Simulation summary

With r²SCAN, we obtain for In3GaP2Sb2 (space group P3m1) a lattice constant a of 4.317 angstrom and a length of lattice vector c of 14.26 angstrom.

Calculations on a palladium substitutional on vanadium (Pd_{V}) in CsCl-type VRu (6.25% Pd-doped) with r²SCAN yield a lattice constant a of 2.993 angstrom, an average bond length at the dopant site (8 nearest neighbors) of 2.723 angstrom and a relative change in mean atomic volume of 0.733 %.

Calculations on Si substituting for Mg in NiAs-type MgTe (space group P63/mmc) (6.25% Si) with HSE06 yield a lattice constant a of 4.189 angstrom, a length of lattice vector c of 6.849 angstrom, an average bond length at the dopant site (6 nearest neighbors) of 2.935 angstrom and a relative change in mean atomic volume of -0.226 %.

With r2SCAN+rVV10, we obtain for a selenium substitutional on germanium (Se_{Ge}) in orthorhombic copper germanate (space group Pmma) (25% Se-doped) (remark: not the ground state; doubtful) a lattice constant a of 8.178 angstrom.

When VP (P63/mmc) is measured, the density is 4.993 g/cm³ (X-ray). With r²SCAN, we obtain for vanadium phosphide (VP) (space group I41md) a lattice constant a of 3.155 angstrom, a length of lattice vector c of 10.58 angstrom, a calculated density of 5.163 g/cm3, an average nearest-neighbour interatomic distance of 2.375 angstrom and a smallest interatomic separation of 2.375 angstrom.

With r²SCAN, we obtain for a bismuth substitutional on antimony (Bi_{Sb}) in BaLaSb (space group I4/mmm) (1-in-10 replacement) a lattice constant a of 5.007 angstrom, a length of lattice vector c of 18.57 angstrom, an average bond length at the dopant site (9 nearest neighbors) of 3.588 angstrom and a relative change in mean atomic volume of 0.414 %.

As measured, Nb2AuC (P63/mmc) has a = 3.175, c = 14.062 Å (powder, X-ray diffraction). With r²SCAN, we obtain for Nb2AuC (space group P63/mmc) a lattice constant a of 3.159 angstrom and a length of lattice vector c of 13.85 angstrom.

Experiment gives K2B2ZrO6 (R-3m) a = 5.283, c = 17.518 Å (diffraction structure determination). Calculations on K2B2ZrO6 (space group R-3m) with r²SCAN yield a lattice constant a of 5.297 angstrom and a length of lattice vector c of 17.45 angstrom.

Calculations on a nickel substitutional on platinum (Ni_{Pt}) in Ru2PtGa4 (space group I4/mmm) (1-in-4 replacement) with r²SCAN yield a lattice constant a of 5.912 angstrom, a length of lattice vector c of 5.999 angstrom, an average bond length at the dopant site (8 nearest neighbors) of 2.476 angstrom and a relative change in mean atomic volume of -1.530 %.

Calculations on YScZnIn (space group F-43m) with r²SCAN yield a lattice constant a of 7.127 angstrom.

With r²SCAN, we obtain for a copper substitutional on chromium (Cu_{Cr}) (site 1 of 2) in chrome carbide (Cr3C2) (space group Cmcm) (1-in-18 replacement) a lattice constant a of 2.809 angstrom, a lattice parameter b of 9.156 angstrom, a length of lattice vector c of 6.892 angstrom, an average bond length at the dopant site (4 nearest neighbors) of 2.013 angstrom and a relative change in mean atomic volume of 0.541 %.

With r²SCAN, we obtain for Ta2RuPt (space group I4/mmm) a lattice constant a of 4.069 angstrom and a length of lattice vector c of 7.696 angstrom.

With r²SCAN, we obtain for In3AlP2As2 (space group C2) a lattice constant a of 13.14 angstrom, a lattice parameter b of 5.896 angstrom and a length of lattice vector c of 5.895 angstrom.

Calculations on an arsenic substitutional on sulfur (As_{S}) (next to 1 Ca and 5 Sr) in Sr3CaS4 (space group Cmmm) (1-in-16 replacement) with HSE06 yield a lattice constant a of 8.502 angstrom, a lattice parameter b of 11.96 angstrom, a length of lattice vector c of 4.204 angstrom, an average bond length at the dopant site (6 nearest neighbors) of 3.063 angstrom and a relative change in mean atomic volume of 1.175 %.

With r²SCAN, we obtain for Y2MnPt3Al4 (space group P-4m2) a lattice constant a of 4.137 angstrom and a length of lattice vector c of 10.74 angstrom.

With PBEsol, we obtain for a (110)-oriented film of MnRhTe (≈11-Å-thick layer, indices in the ordered crystal's lattice basis) a lattice constant a of 4.285 angstrom, a lattice parameter b of 6.060 angstrom, an average nearest-neighbour interatomic distance of 2.559 angstrom and an out-of-plane distance between the outermost atoms of 8.871 angstrom.

Calculations on Na2Ba2UO2S4 (space group P-1) with PBEsol yield a lattice constant a of 6.322 angstrom, a lattice parameter b of 6.692 angstrom and a length of lattice vector c of 6.738 angstrom.

With r²SCAN, we obtain for a copper substitutional on silver (Cu_{Ag}) (site 2 of 2) in MgAg2SnTe4 (space group I-4) (1-in-8 replacement) a lattice constant a of 6.468 angstrom, a length of lattice vector c of 12.70 angstrom, an average bond length at the dopant site (4 nearest neighbors) of 2.646 angstrom and a relative change in mean atomic volume of -1.437 %.

Calculations on Au5Cu4Ge (space group P4/mmm) with PBEsol yield a lattice constant a of 3.105 angstrom, a length of lattice vector c of 15.43 angstrom, a calculated density of 14.64 g/cm3, an average nearest-neighbour interatomic distance of 2.664 angstrom and a smallest interatomic separation of 2.637 angstrom.

Calculations on a manganese substitutional on palladium (Mn_{Pd}) (site 2 of 3) in Pd3Au2Cu3 (space group Pmmm) (1-in-12 replacement) with r²SCAN yield a lattice constant a of 3.734 angstrom, a lattice parameter b of 3.949 angstrom, a length of lattice vector c of 7.788 angstrom, an average bond length at the dopant site (12 nearest neighbors) of 2.717 angstrom and a relative change in mean atomic volume of -0.030 %.

With r²SCAN, we obtain for Ni substituting for Si (6-fold site) in TiCoSi4 (space group R-3m) (1 in 16) a lattice constant a of 3.606 angstrom, a length of lattice vector c of 23.02 angstrom, an average bond length at the dopant site (6 nearest neighbors) of 2.361 angstrom and a relative change in mean atomic volume of -0.276 %.

Calculations on a germanium substitutional on tin (Ge_{Sn}) in CaMgSn (space group P4/nmm) (1-in-8 replacement) with r²SCAN yield a lattice constant a of 4.598 angstrom, a length of lattice vector c of 7.662 angstrom, an average bond length at the dopant site (9 nearest neighbors) of 3.094 angstrom and a relative change in mean atomic volume of -1.732 %.

Calculations on a bismuth substitutional on arsenic (Bi_{As}) in silver thioarsenate (Ag3AsS4) (space group Pmn21) (12.5% Bi-doped) with HSE06 yield a lattice constant a of 7.963 angstrom, a lattice parameter b of 7.021 angstrom, a length of lattice vector c of 6.680 angstrom, an average bond length at the dopant site (4 nearest neighbors) of 2.460 angstrom and a relative change in mean atomic volume of 1.222 %.

With r²SCAN, we obtain for Nb4AlC2 (space group Cmcm) a lattice constant a of 3.288 angstrom, a lattice parameter b of 10.59 angstrom and a length of lattice vector c of 11.29 angstrom.

Calculations on a lead substitutional on aluminum (Pb_{Al}) in Ni2CuAl (space group I4/mmm) (1-in-8 replacement) with r²SCAN yield a lattice constant a of 3.750 angstrom, a length of lattice vector c of 6.581 angstrom, an average bond length at the dopant site (12 nearest neighbors) of 2.629 angstrom and a relative change in mean atomic volume of 2.846 %.

With PBEsol, we obtain for an aluminum substitutional on cobalt (Al_{Co}) in TiCoNi2 (space group P4/mmm) (1-in-8 replacement) a lattice constant a of 3.541 angstrom, a length of lattice vector c of 3.605 angstrom, an average bond length at the dopant site (12 nearest neighbors) of 2.556 angstrom and a relative change in mean atomic volume of 1.076 %.

With r2SCAN+rVV10, we obtain for a lutetium substitutional on molybdenum (Lu_{Mo}) in 2H-molybdenum ditelluride (1-in-8 replacement) a lattice constant a of 3.593 angstrom, a length of lattice vector c of 14.10 angstrom, an average bond length at the dopant site (6 nearest neighbors) of 2.881 angstrom and a relative change in mean atomic volume of 2.284 %.

Calculations on a lanthanum substitutional on barium (La_{Ba}) in BaNi3 (space group P63/mmc) (1-in-8 replacement) with r²SCAN yield a lattice constant a of 4.089 angstrom, a length of lattice vector c of 10.46 angstrom, an average bond length at the dopant site (2 nearest neighbors) of 2.621 angstrom and a relative change in mean atomic volume of -1.418 %.

With r²SCAN, we obtain for F substituting for O in cubic CdO2 (space group Pa-3) (1 in 16) a lattice constant a of 5.345 angstrom, a mean dopant–nearest-neighbour distance of 2.206 angstrom and a relative change in mean atomic volume of 0.789 %.

With r²SCAN, we obtain for a potassium substitutional on strontium (K_{Sr}) in Sr2Pd6Ge3 (space group P31m) (1-in-6 replacement) a lattice constant a of 7.563 angstrom, a length of lattice vector c of 4.321 angstrom, an average bond length at the dopant site (15 nearest neighbors) of 3.295 angstrom and a relative change in mean atomic volume of -0.071 %.

With r²SCAN, we obtain for BaMnAl3 (space group Pm-3m) a lattice constant a of 4.757 angstrom.

Calculations on Cd2STe (space group Pmc21) with HSE06 yield a lattice constant a of 4.402 angstrom, a lattice parameter b of 7.610 angstrom, a length of lattice vector c of 7.187 angstrom, a calculated density of 5.304 g/cm3, an average nearest-neighbour interatomic distance of 2.630 angstrom and a smallest interatomic separation of 2.560 angstrom.